DFT results

In3AlN4 in P3m1 / r2SCAN0 / theoretical largest Eg near the Fermi energy 2.175 eV / theoretical occupied-unoccupied gap 2.175 eV
Ge1 Sb2 Se2 Te2 in R3m / SCAN / theoretical largest Eg near the Fermi energy 0.313 eV / theoretical occupied-unoccupied gap 0.313 eV
wurtzite SiC, Si-site Ga (Ga_Si), 1/18 substitution / mBJ (remark: doubtful: the moment doesn't fit the electron count, so bands are partly filled on this k-mesh) / theoretical largest Eg near the Fermi energy 3.082 eV / theoretical occupied-unoccupied gap 0.000 eV [expt.: undoped SiC (2H, P63mc): band gap 3.2 eV]
Al2 As1 P1 in Cm / DFT-r2SCAN / theoretical largest Eg near the Fermi energy 1.810 eV / theoretical occupied-unoccupied gap 1.810 eV
Al2 As5 Ga1 In2 in Cm / PBE0@PBE / theoretical largest Eg near the Fermi energy 1.561 eV / theoretical occupied-unoccupied gap 1.561 eV
S1 Se1 W1 in P3̄m1, S-site Cl (Cl_S), 1/8 substitution / HSE03 / theoretical largest Eg near the Fermi energy 0.692 eV / theoretical occupied-unoccupied gap 0.000 eV / total magnetic moment per cell 1 μ_B / largest atomic spin magnetic moment 0.209 μ_B [expt.: S1 Se1 W1 (P3m1): optical gap 1.9 eV (film, 1 layer, 0 K, photoluminescence)]
Al1 In1 S3 in P6₃/mmc, neutral S vacancy (V_S) (4-fold site), 30-atom host supercell / HSE06@PBE / theoretical largest Eg near the Fermi energy 1.634 eV / theoretical occupied-unoccupied gap 1.634 eV
Al3 As3 Ga2 P2 in Cm, neutral Ga vacancy (V_Ga) (next to 1 As and 3 P), 30-atom host supercell / DFT-PBE (remark: doubtful: the moment doesn't fit the electron count, so bands are partly filled on this k-mesh) / theoretical largest Eg near the Fermi energy 1.317 eV / theoretical occupied-unoccupied gap 0.000 eV
C1 Sn1 in P6₃mc, +0.8% biaxial strain in the (0001) plane / DFT (LDA) / theoretical largest Eg near the Fermi energy 0.876 eV / theoretical occupied-unoccupied gap 0.876 eV
Al3 In1 Mg2 O8 in Cm, neutral O vacancy (V_O) (site 7 of 8), 56-atom host supercell / AM05 / theoretical largest Eg near the Fermi energy 1.829 eV / theoretical occupied-unoccupied gap 1.829 eV
Ge2 N8 Si3 Sn1 in Pm, Ge-site Sb (Sb_Ge) (site 1 of 2), 1/4 substitution / PBEsol+D3(BJ) / theoretical largest Eg near the Fermi energy 1.635 eV / theoretical occupied-unoccupied gap 0.000 eV
Mg2 O3 Zn1 in P2/m, neutral antisite Zn on the Mg sublattice (Zn_Mg) (site 3 of 3), 48-atom host supercell / HSE06@PBE / theoretical largest Eg near the Fermi energy 4.260 eV / theoretical occupied-unoccupied gap 4.260 eV